Computed values

Calculations on Pt1 W2 (space group I4/mcm) (on the lattice of W2Co) with HSE06 (remark: without LO-TO splitting) yield an ω_max(Γ) of 385 cm^-1.

With PET-OMat-S (machine-learned potential), we obtain for YScO2S (space group P4mm) (remark: without LO-TO splitting) an ω_max(Γ) of 551 cm^-1.

Calculations on Fe2 Mn1 Rh1 (space group I4/mmm) with PBEsol (remark: doubtful; without LO-TO splitting) yield an ω_max(Γ) of 256 cm^-1.

With PET-OMat-S (machine-learned potential), we obtain for ZnCN2 (zinc cyanamide) (space group I-4m2) (remark: without LO-TO splitting) an ω_max(Γ) of 2082 cm^-1.

With PBEsol, we obtain for Ir2 Ru1 W1 (space group I-4m2) (remark: without LO-TO splitting) an ω_max(Γ) of 184 cm^-1.

Calculations on zinc-blende boron phosphide (-0.8% uniaxial strain along [001]) with r2SCAN (remark: without LO-TO splitting) yield an ω_max(Γ) of 823 cm^-1. Experimentally, unstrained BP (zinc blende, F-43m) has a highest zone-centre phonon of 794 cm⁻¹ (300 K, Raman scattering).

With GAM, we obtain for Ir1 Rh3 (space group Pm-3m) (+3% uniaxial strain along [001], other dimensions held) (remark: without LO-TO splitting) an ω_max(Γ) of 229 cm^-1.

Calculations on Y2AlSi2 (space group Immm) with HSE06 (remark: without LO-TO splitting) yield an ω_max(Γ) of 386 cm^-1.

Calculations on F6 N1 O2 Pt1 (space group Cmmm) (at 1 GPa) with r²SCAN+D3(BJ) (remark: without LO-TO splitting) yield an ω_max(Γ) of 2448 cm^-1.

With PBEsol+U+D3(BJ)+SOC, we obtain for Mg1 Se2 Te2 Zn3 (space group P3m1) (at 6 GPa) (remark: without LO-TO splitting) an ω_max(Γ) of 364 cm^-1.

With PET-OMAD-S (machine-learned potential), we obtain for Al5As4Sb (space group R3m) (remark: without LO-TO splitting) an ω_max(Γ) of 370 cm^-1.

With r2SCAN, we obtain for Zn2TeSe (space group Cm) (+1.6% biaxial strain in the (001) plane) (remark: without LO-TO splitting) an ω_max(Γ) of 232 cm^-1.

Calculations on Cu2 O2 Sr1 (space group I41/amd) (+0.8% uniaxial strain along [110]) with r2SCAN (remark: without LO-TO splitting) yield an ω_max(Γ) of 609 cm^-1.

With r2SCAN, we obtain for Sr2SiO4 (space group Fddd) (remark: without LO-TO splitting) an ω_max(Γ) of 902 cm^-1.

Calculations on Al3 Ba1 Mg1 (space group I-4m2) (+2% uniaxial strain along [100], other dimensions held) with SevenNet-l3i5 (machine-learned potential) (remark: without LO-TO splitting) yield an ω_max(Γ) of 266 cm^-1.

With AM05, we obtain for LiAlS2 (lithium aluminum disulfide) (space group R-3m) (remark: without LO-TO splitting) an ω_max(Γ) of 594 cm^-1.